When UIrSi3 in I4mm is calculated with DFT-HSE06, the total magnetic moment per atom is 0.49 μ_B/atom. Measurements on it find a saturation moment per atom of 0.132 μB (single crystal, in a saturating field, along c, 2 K, magnetisation).
We ran DFT-r2SCAN on Fe2 Ir1(110) in C2/m (7.9 Å film) and found that its total magnetic moment per atom is 2.38 μ_B/atom.
When NbMnAs in P-62m is calculated with DFT-HSE06 (remark: not the ground state), the total magnetic moment per atom is 1.23 μ_B/atom.
We ran vdW-DF-cx on L21 MnFe2Al(110) (7.9 Å film) (remark: not the ground state) and found that its total magnetic moment per atom is 0.88 μ_B/atom.